r2SCAN gives the (-121) surface of Ti2Ta4Nb5 [P-1] a surface energy of 2.3 J m-2.
r2SCAN predicts that Sr₂InF₇ [P2₁/c] has a volume per atom of 14 A^3/atom. Experimentally, it has a volume of 13.81 Å³/atom (diffraction).
r2SCAN+rVV10 gives Ti₃Sn₅S₁₂ [Pm] a ρ of 4.22 g/cm3, an energy relative to competing phases of 7 meV/atom and a cohesive energy of the solid of 4.41 eV per atom.
r2SCAN predicts that the CuPd₅Se₈ (512̄) surface [C2/m] has an electron work function of 5.4 eV.
r2SCAN+rVV10 gives Cs2HfO3 [Cmcm] a magnetic moment of 0.0 Bohr magnetons per atom.
r2SCAN+U gives Nd₈MnGa₇O₂₄ [P1̄] (remark: 4f moments left out; the magnetic order is undecided) a largest local moment of 3.34 μ_B, a saturation magnetisation μ_0M_s of 0.10 T and a lowest energy among non-FM spin configurations, referenced to FM of 0.0 meV per magnetic atom.
r2SCAN predicts that interstitial Fe in Zr2GeN [P63/mmc] has a ΔV_rel(Fe_i) of 10.6 Å³ and a Fe-induced change in net cell magnetic moment (one atom added) of 1.51 μ_B.
r2SCAN gives the Zr₂Co₃Si₅ (011) surface [Ibam] a surface energy of 2.0 J m-2.
r2SCAN predicts that V_Zn× in Pd₂Zn₅ [C2/c] has a ΔM_tot per vacancy of 0.00 μ_B.
a learned potential, on slabs that it relaxed and DFT didn't predicts that Co₈Pt [I4/mmm] has an average surface energy of the equilibrium crystal shape from slabs relaxed with a machine-learned potential rather than DFT of 2.54 J m-2, a Wulff area fraction of the main facet family from slabs relaxed with a machine-learning potential but not with DFT of 52 %, a flatness of the Wulff construction from slabs optimized with a machine-learned interatomic potential and not with DFT of 1, an equilibrium crystal shape (ECS) elongation from MLFF-relaxed slabs without DFT relaxation of 1 and a sphericity of the equilibrium crystal shape from slabs relaxed with a machine-learning potential rather than DFT of 0.95.
r2SCAN gives W₈Cr [I4/mmm] a calculated band gap E_g of 0.0 eV.
r2SCAN gives TbNi2Zn9 [I41/amd] (remark: 4f moments left out) a magnetic moment of 0.0 Bohr magnetons per atom.
r2SCAN predicts that Ti₄NbGe₃ [I4/mcm] has a ρ of 6.47 g/cm3, an energy relative to competing phases of 40 meV/atom, a cohesive energy of the solid of 5.27 eV per atom and a DOS(E_F) of 0.67 per eV per atom.
r2SCAN+rVV10 predicts that the La₅Au₂As (120) surface [Pbam] has a surface energy of 0.9 J m-2.
r2SCAN predicts that TaMo₅ [C2/m] has a magnetic moment of 0.0 Bohr magnetons per atom.
PBEsol gives the Zr₆AlTe₂ (101̄0) surface [P6̄2m] a surface energy of 1.3 J m-2.
HSEsol predicts that Mg2ZnS3 [Cc] has a magnetic moment of 0.0 Bohr magnetons per atom.
r2SCAN gives La₆CoIn₂ [Amm2] a largest local moment of 1.38 μ_B, a saturation magnetisation μ_0M_s of 0.00 T, an abs((N_↑ − N_↓)/(N_↑ + N_↓)) at E_F of 0.00 % and a lowest energy among non-FM spin configurations, referenced to FM of -51 meV per magnetic atom.
OFR2 predicts that TiPdGe [Pnma] has a formation enthalpy of -0.7 eV per atom.
r2SCAN predicts that Pt₃CuAl [Cmcm] has a calculated band gap E_g of 0.0 eV.
r2SCAN+rVV10 gives the Nd₃Dy (202̄1) surface [P6₃/mmc] a surface energy of 1.0 J m-2.
r2SCAN (on a learned potential's structures, which DFT didn't relax again where its forces were small, with any size correction from that potential's own relaxations) gives alpha-Na2PtO3 [C2/c] an E_m (Cu_i, lowest-barrier path) of 0.121 eV.
r2SCAN+rVV10 predicts that Ba3TiO5 [I4/mcm] has a formation enthalpy of -3.2 eV per atom.
r2SCAN predicts that Bᵢ in Hf₂Al₃C₄ [P6₃/mmc] has a binding energy (BE) of one additional B atom of -3.78 eV, a ΔV_rel(B_i) of 4.0 Å³ and a B-induced change in net cell magnetic moment (one atom added) of 0.00 μ_B.
r2SCAN+rVV10 gives FeCo₅Ga₂ [I4/mmm] a volume per atom of 11 A^3/atom.
r2SCAN gives AgInSnSe₄ [I4̄] a ρ of 5.44 g/cm3, an energy relative to competing phases of 1 meV/atom and a cohesive energy of the solid of 3.15 eV per atom.
r2SCAN gives Zr₅BN₄ [I4/m] a bulk modulus K of 239 GPa.
r2SCAN gives Ba2LaBiO6 [C2/m] a bulk modulus K of 115 GPa.
HSE06 predicts that MgHg2Se3 [Imm2] has a minimum swap energy ΔE_swap over pairs of unlike atoms of -0.01 eV.
r2SCAN gives CoNi₂ [Immm] a shear elastic modulus of 102 GPa and an elastic modulus (E) of 266 GPa.
HSEsol predicts that La2Ta2(TeO4)(PO4)4(SO4) [P1] has a calculated band gap E_g of 4.1 eV.
r2SCAN+rVV10 predicts that the (110) surface of Ag3Hg2In3Te8 [P-4] has a surface energy of 0.4 J m-2.